monoclinic Mn₃Li₂O₇ in C2/m; PBE+U; theoretical energy band gap: 1.62 eV
orthorhombic Be₄SiN₄ in Pmma; DFT (PBE); formation energy from the elements: -1.08 eV/atom
NaCuNb2O6 in R3; r2SCAN meta-GGA; magnetic moment per atom: 0.00 μ_B/atom
orthorhombic VLiRb₂S₄ in Fddd; HSE06 hybrid DFT; theoretical energy band gap: 2.58 eV
triclinic Mn₂GdNa₃O₆ in P1̄; r2SCAN+U+rVV10; volume: 12.0 Å3/atom
Ba2FeUO6 in Fm-3m; r2SCAN+U; volume: 14.7 Å3/atom [experiment: volume 14.61 Å³/atom (diffraction)]
MgPt2Cd in P4/mmm; r2SCAN meta-GGA; volume: 16.3 Å3/atom
cubic Re₂VTi in Fm3̄m; r2SCAN meta-GGA; shear modulus: 119 GPa; modulus of elasticity: 312 GPa
triclinic Mo₇O₄₃P₁₂ in P1; r2SCAN+U (remark: the magnetic order is undecided); largest local moment: 1.73 Bohr magnetons; volume magnetization μ0M: 0.00 T; energy advantage of parallel spin alignment over the best alternative arrangement: -2 meV per magnetic atom
cubic Ca₂TlCsF₆ in Fm3̄m; HSE06 hybrid DFT; theoretical direct gap Eg^dir: 6.89 eV; ρ_calc: 4.79 g/cm^3; formation energy ΔEcp relative to the most competing phases: 14 meV/atom
orthorhombic Bi₃ZnMg₂Cs₃ in Cmme; r2SCAN+rVV10; formation energy from the elements: -0.54 eV/atom
monoclinic AuAgBr₄ in C2/c; DD-r2SCANH with spin-orbit coupling; minimum direct energy gap less the fundamental gap with the dielectric-dependent hybrid DD-r²SCANH: 0.27 eV
cubic InFeCs₂F₆ in Fm3̄m; r2SCAN meta-GGA; largest local moment: 4.00 Bohr magnetons; volume magnetization μ0M: 0.00 T; energy advantage of parallel spin alignment over the best alternative arrangement: -10 meV per magnetic atom
hexagonal NbRhBa₂O₆ in P6̄m2; r2SCAN meta-GGA; formation energy from the elements: -2.64 eV/atom
orthorhombic Be₂MgH₆ in F222; r2SCANh; theoretical direct gap Eg^dir: 6.39 eV; ρ_calc: 0.74 g/cm^3
CsNbOBr4 in C2; HSE06 hybrid DFT; theoretical energy band gap: 2.86 eV